First-principles data

PET-OMAD-S (machine-learned potential) run on Sb2O5 (Fdd2), -2% biaxial strain in the (001) plane finished: energy relative to the unstrained cell = 3.207 meV/atom, mean in-plane stress, positive in tension = -1.774 GPa
optB88-vdW run on SnSi11 (P3m1, trigonal), on the lattice of GeSi11 finished: theoretical band gap = 0.0 eV
HSE06+D3(BJ) run on Sn7GeAs8Se8 (P2), at 2 GPa finished: theoretical band gap = 1.7 eV
optB88-vdW run on InAl3P3As (Pmm2, orthorhombic) finished: theoretical smallest direct gap = 1.649 eV
r2SCAN meta-GGA run on BaMgZn2 (Fm-3m) finished: lattice constant a = 7.436 Å, density = 4.724 g/cm³, mean distance to the nearest neighbour = 3.220 Å
r2SCAN meta-GGA run on Mg4IrPdLa2 (Amm2, orthorhombic) finished: lowest optical phonon at the zone centre (negative if imaginary) = 56.40 cm⁻¹
r2SCAN+D3(BJ) run on 1T-PtSe2 finished: volume = 21 Å³/atom [experiment: volume 20.18 Å³/atom (diffraction)]
HISS run on Ag2HgSnS4 (I-42m), -0.5% uniaxial strain along [001] finished: volume = 25 Å³/atom
DFT (PBEsol) run on NbZr2C (P-6m2, hexagonal) (remark: without LO-TO splitting) finished: highest zone-center phonon = 597 cm-1
PET-OMat-S (machine-learned potential) run on MnEuSbF (Pmmn, orthorhombic), at 1.5 GPa (remark: doubtful: it relaxed to a cell whose proportions differ from the given one's by over 8%) finished: volume = 22 Å³/atom [experiment: MnEuSbF (P4/nmm) at ambient pressure: volume 21.93 Å³/atom (293 K, diffraction)]
HSE06 hybrid DFT run on Bi2AgCuO4 (C2/m, monoclinic) finished: formation energy = -0.8 eV/atom
PET-OMAD-S (machine-learned potential) run on SnPd2Cu (P4/mmm, tetragonal) finished: elastic Debye temperature = 283.4 K
DFT (PBEsol) run on CuLaSc2 (P4mm, tetragonal) finished: resistivity times mean free path, ρλ (mean over directions) = 15.55 10⁻¹⁶ Ω m², resistivity times mean free path, ρλ (in the basal plane) = 12.54 10⁻¹⁶ Ω m², resistivity times mean free path, ρλ (along c) = 29.87 10⁻¹⁶ Ω m², Poisson's ratio (Hill average) = 0.323, longitudinal speed of sound in a polycrystal = 4.026 km/s, transverse speed of sound in a polycrystal = 2.060 km/s
PBEsol on HSE06 bands+SOC run on SrLi2S2 (P-3m1) finished: electron mobility at 300 K (mean over directions) = 25.95 cm²/(V s), electron mobility at 300 K (in the basal plane) = 35.15 cm²/(V s), electron mobility at 300 K (along c) = 7.563 cm²/(V s)
r2SCAN meta-GGA run on ZnSrO2 (Pnma, orthorhombic), at 4 GPa finished: volume = 13 Å³/atom [experiment: ZnSrO2 (Pnma) at ambient pressure: volume 13.90 Å³/atom (diffraction)]
vdW-DF2 run on Li2SiF6 (P-31m) finished: electron effective mass = 0.73 m_e